DFT results

Formula  Symmetry  Theory  Bulk modulus B [GPa]  experiment
RuIr3  Pm-3m, No. 221  PBE  342  Ir0.75Ru0.25 (alloy, Fm-3m): bulk modulus 332 GPa (X-ray diffraction in a diamond anvil cell)
NaInF4  P3, No. 143  r2SCAN  95  -
AgCrSe2  R3m, No. 160  r2SCAN  71  bulk modulus 57.8 GPa (roughly, at room temperature, from ultrasonic speeds of sound)
Ba2ZnBiN  P2_1/m, No. 11  r2SCAN+rVV10  15  -
elpasolite Cs2NaLaF6  Fm-3m  r2SCAN  35  -
MgTi2B2N2  R-3m, No. 166  PBE  216  -
V2C  Pnma, No. 62  r2SCAN  245  -
Na2NiTi5O12  Pm, No. 6  r2SCAN+rVV10  79  -